DFT results

With DFT (PBEsol), we obtain for the O_i (q = 0) defect in tetragonal Zr2TiGeO8 in I-4 (24-atom supercell) a calculated widest gap near the Fermi level of 3.053 eV and a calculated gap between filled and empty levels of 3.053 eV.

Calculations on the B_i (q = 0) defect in triclinic NaBH3 in P-1 (60-atom supercell) with r2SCAN meta-GGA yield a calculated widest gap near the Fermi level of 2.554 eV and a calculated gap between filled and empty levels of 1.757 eV.

With vdW-DF2, we obtain for the N_S defect (site 3 of 4) in rhombohedral Cd4Zn3S4Se3 in R3m (1 in every 12 substituted) a calculated widest gap near the Fermi level of 0.939 eV and a calculated gap between filled and empty levels of 0.000 eV.

Calculations on orthorhombic HgO with r2SCAN meta-GGA yield a calculated widest gap near the Fermi level of 1.512 eV and a calculated gap between filled and empty levels of 1.512 eV. In experiments on it, the band gap is 2.21 eV (300 K).

Calculations on monoclinic YInAl6N8 in Pm with DFT-LDA yield a calculated widest gap near the Fermi level of 1.986 eV and a calculated gap between filled and empty levels of 1.986 eV.

Calculations on triclinic Ga3Al4As2Sb5 in P1 with DFT (PBEsol) yield a calculated widest gap near the Fermi level of 0.535 eV and a calculated gap between filled and empty levels of 0.535 eV.

With r2SCAN0, we obtain for the Au_Cs (q = 0) defect in orthorhombic CsRbAuP in Amm2 (32-atom supercell) a calculated widest gap near the Fermi level of 2.219 eV and a calculated gap between filled and empty levels of 2.219 eV.

With r2SCAN+rVV10, we obtain for the Sb_Zr defect in monoclinic AgFeZr2F11 in C2/m (1 in every 4 substituted) a calculated widest gap near the Fermi level of 1.259 eV and a calculated gap between filled and empty levels of 0.000 eV.

Calculations on the Sn_In defect (site 4 of 4) in monoclinic ScIn4N5 in Cm (1 in every 12 substituted) with HSE06 hybrid DFT yield a calculated widest gap near the Fermi level of 1.237 eV and a calculated gap between filled and empty levels of 0.000 eV.

Calculations on orthorhombic YSc2N3 in Pmmn with DD-r2SCANH yield a calculated widest gap near the Fermi level of 0.952 eV and a calculated gap between filled and empty levels of 0.952 eV.

Calculations on Mg2NiBr6 in C2/m with PBE0 (remark: doubtful) yield a calculated widest gap near the Fermi level of 4.357 eV.

With HSE06 hybrid DFT, we obtain for monoclinic Hg12Zn6TeS11Se6 in Cm a calculated widest gap near the Fermi level of 0.754 eV and a calculated gap between filled and empty levels of 0.754 eV.

Calculations on the Sc_i (q = 0) defect in monoclinic Y3Sc5N8 in C2/m (32-atom supercell) with DFT-LDA yield a calculated widest gap near the Fermi level of 0.397 eV and a calculated gap between filled and empty levels of 0.000 eV.

Calculations on the In_Nb defect in hexagonal LiNbO2 in P6_3/mmc (1 in every 8 substituted) with optB86b-vdW yield a calculated widest gap near the Fermi level of 1.145 eV and a calculated gap between filled and empty levels of 0.000 eV.

Calculations on monoclinic Ba2In2O5 in C2/c with HSE06 hybrid DFT yield a calculated widest gap near the Fermi level of 2.122 eV and a calculated gap between filled and empty levels of 2.122 eV. Experiment gives Ba2In2O5 (Ima2) an optical gap of 2.94 eV (at an unstated temperature, by diffuse reflectance spectroscopy, on a polycrystal).

Calculations on the Ge_N defect (site 1 of 2) in orthorhombic AgC4N3 in Ima2 (1 in every 12 substituted) with DD-RSH-CAM (remark: doubtful) yield a calculated widest gap near the Fermi level of 2.119 eV.

With optB88-vdW, we obtain for the Ga_Al (q = 0) defect (site 2 of 3) in rhombohedral GaAl5Sb6 in R3 (48-atom supercell) a calculated widest gap near the Fermi level of 0.725 eV and a calculated gap between filled and empty levels of 0.725 eV.

With DFT (PBEsol), we obtain for the V_Sc (q = 0) defect (site 1 of 2) in monoclinic Y2Sc3GaN6 in C2/m (36-atom supercell) (remark: doubtful: it relaxed to a cell whose proportions differ from the given one's by over 8%) a calculated widest gap near the Fermi level of 0.465 eV and a calculated gap between filled and empty levels of 0.000 eV.

With r2SCAN meta-GGA, we obtain for In substituting for Al (site 4 of 4) in Ga4Al4As7Sb in Cm (1 in 8) a calculated widest gap near the Fermi level of 0.930 eV and a calculated gap between filled and empty levels of 0.930 eV.

Calculations on a neutral Cr vacancy in CrAsSe in P213 (24-atom cell) with N12-SX yield a calculated widest gap near the Fermi level of 1.065 eV, a calculated gap between filled and empty levels of 1.065 eV, a net spin moment of the cell of 18 μB and a largest spin moment on one atom of 2.915 μB.

Calculations on Re substituting for Cu in CuAlTe2 in I-42d (1 in 10) with HSE06 hybrid DFT (remark: doubtful) yield a calculated widest gap near the Fermi level of 0.642 eV and a calculated gap between filled and empty levels of 0.642 eV. In experiments on undoped CuAlTe2 (I-42d), the band gap is 2.06 eV.

Calculations on the Sb_P defect (next to 4 Al) in hexagonal GaAl2P3 in P6_3mc (1 in every 18 substituted) with evGW0@r2SCAN yield a calculated widest gap near the Fermi level of 2.167 eV and a calculated gap between filled and empty levels of 2.167 eV.

Calculations on the H_O defect in rhombohedral LiFeC2O6 in R-3 (1 in every 24 substituted) with DD-PBE0 (remark: not the ground state) yield a calculated widest gap near the Fermi level of 1.426 eV, a calculated gap between filled and empty levels of 0.949 eV, a net spin moment of the cell of 19 μB and a largest spin moment on one atom of 4.194 μB.

With HSE06 hybrid DFT, we obtain for the Si_In defect (site 2 of 3) in tetragonal Ag3CuIn4Te8 in P-4 (1 in every 8 substituted) a calculated widest gap near the Fermi level of 0.672 eV and a calculated gap between filled and empty levels of 0.000 eV.

With HSE06 hybrid DFT, we obtain for P substituting for Se in Pb4SSeTe2 in R-3m (1 in 4) a calculated widest gap near the Fermi level of 0.597 eV and a calculated gap between filled and empty levels of 0.000 eV.

Calculations on the Rh_Mo defect in 3R-MoS2 in R3m (1 in every 16 substituted) with HSE06+SOC yield a calculated widest gap near the Fermi level of 0.859 eV, a calculated gap between filled and empty levels of 0.859 eV, a net spin moment of the cell of 2.982 μB, a largest spin moment on one atom of 0.585 μB and a largest orbital moment on one atom, in size of 0.044 μB.

With BEEF-vdW, we obtain for the V_N (q = 0) defect (site 7 of 8) in trigonal In5Ga2AlN8 in P3m1 (48-atom supercell) a calculated widest gap near the Fermi level of 0.654 eV and a calculated gap between filled and empty levels of 0.000 eV.

Calculations on rhombohedral Y2CS in R-3m with HISS yield a calculated widest gap near the Fermi level of 0.734 eV and a calculated gap between filled and empty levels of 0.734 eV.

Calculations on the V_La (q = 0) defect (next to 3 F) in hexagonal La2Se2HF in P-6m2 (24-atom supercell) with DFT (PBEsol) (remark: doubtful: the moment doesn't fit the electron count, so bands are partly filled on this k-mesh) yield a calculated widest gap near the Fermi level of 2.089 eV and a calculated gap between filled and empty levels of 0.000 eV.

With r2SCAN meta-GGA, we obtain for trigonal KAgHfF6 in P312 a calculated widest gap near the Fermi level of 3.743 eV and a calculated gap between filled and empty levels of 3.743 eV.

With HSE06 hybrid DFT, we obtain for the Cd_Al defect (next to 4 As) in orthorhombic GaAl3PAs3 in Amm2 (1 in every 18 substituted) a calculated widest gap near the Fermi level of 1.778 eV and a calculated gap between filled and empty levels of 0.000 eV.

Calculations on Bi2O2Te in I4/mmm with HSE06 hybrid DFT yield a calculated widest gap near the Fermi level of 0.290 eV and a calculated gap between filled and empty levels of 0.290 eV.